Calculations on Nb7Sn (I4/mmm) (+2.4% biaxial strain in the (110) plane) with SCAN yield a density of states within about 0.2 eV of the Fermi level of 1.145 states/eV per atom.
In experiments on Bi2Te3 (R-3m), the volume is 33.95 Å³/atom (diffraction). Calculations on Bi2Te3 (C2, monoclinic) with r2SCAN+rVV10 yield a volume of 36 Å³/atom.
With DFT-PBEsol, we obtain for HfVMo2N2 (Amm2, orthorhombic) (remark: without LO-TO splitting) a top optical phonon of 704 cm-1.
Calculations on NiS2 (P63mc) (-1.2% uniaxial strain along [11-20]) with r2SCAN+D3(BJ) yield a density of states within about 0.2 eV of the Fermi level of 0.300 states/eV per atom, an energy relative to the unstrained cell of 1.194 meV/atom and a uniaxial stress, positive in tension of -1.990 GPa.
Calculations on Ge2CdO2I2 (C2/m, monoclinic) with DFT-HSE06 yield a theoretical smallest direct gap of 2.900 eV.
Experiment gives TaCoTe2 (P21/c) a = 8.152, b = 6.265, c = 7.795 Å (298 K, powder X-ray diffraction, on the paper's own axes). Calculations on TaCoTe2 (P21/c) (at 1.5 GPa) with r2SCAN+D3(BJ) yield a lattice constant a of 8.020 Å, a lattice constant b of 6.228 Å, a lattice constant c of 7.685 Å, a density of 9.550 g/cm³, a mean distance to the nearest neighbour of 2.529 Å and a shortest distance from Co to its first shell of neighbours of 2.459 Å.
With DFT-r2SCAN, we obtain for MgHf2B6 (P6/mmm, hexagonal) a density of states within about 0.2 eV of the Fermi level of 0.154 states/eV per atom, a shear modulus (Hill average) of 215.1 GPa, a Young's modulus (Hill average) of 489.3 GPa, an elastic constant C11 of 561.5 GPa, an elastic constant C12 of 77.16 GPa and an elastic constant C13 of 78.04 GPa.
With HSE06+D3, we obtain for SNF3 (Pnma, orthorhombic) (remark: doubtful: two programs disagree under rev-vdW-DF2) a volume of 15 Å³/atom.
Calculations on CaMnAs (P4/nmm, tetragonal) (pressure: 4.5 GPa) with DFT-HSE06 (remark: doubtful) yield a volume of 20 Å³/atom.
Calculations on ordered Cd0.5Hg0.5Se0.25Te0.75 (P1, triclinic) with Stillinger-Weber (force field) yield a volume of 32 Å³/atom.
Calculations on SiH4 (I-43m, cubic) (biaxially strained by -2.4% in the (111) plane, cell otherwise fixed) with DFT (LDA) yield a theoretical band gap of 5.3 eV.
Calculations on Ag5Pd3Al (Imm2, orthorhombic) (biaxially strained by +2.4% in the (010) plane, cell otherwise fixed) with DFT-r2SCAN yield a density of states within about 0.2 eV of the Fermi level of 0.285 states/eV per atom, an energy relative to the unstrained cell of 15.26 meV/atom and a mean in-plane stress, positive in tension of 5.931 GPa.
Calculations on YInCl6 (C2/m, monoclinic) with r2SCAN+D3(BJ) yield an onset of strong absorption (10 per μm) of 4.706 eV, a reflectance at 589 nm of 9.012 %, a refractive index at 589 nm of 1.858, an extinction coefficient at 589 nm of 0.000, a refractive index at 193 nm of 2.298 and an extinction coefficient at 193 nm of 0.714.
Calculations on Ru4Cu (Immm, orthorhombic) (biaxial ε_∥ = -2.4%, (001) plane) with DFT-PBEsol yield a volume of 13 Å³/atom.
When Lu6MoO12 (R-3) is measured, a = 9.594, c = 9.127 Å (powder X-ray diffraction). With DFT-r2SCAN, we obtain for rhombohedral Lu6MoO12 a lattice constant a of 9.616 Å, a lattice constant c of 9.137 Å, a density of 9.108 g/cm³, a mean distance to the nearest neighbour of 2.068 Å, a shortest distance from Mo to its first shell of neighbours of 1.935 Å and a longest distance from Mo to its first shell of neighbours of 1.935 Å.
With EAM (force field), we obtain for Pt12CuNi2 (I4/m, tetragonal) a volume of 14 Å³/atom.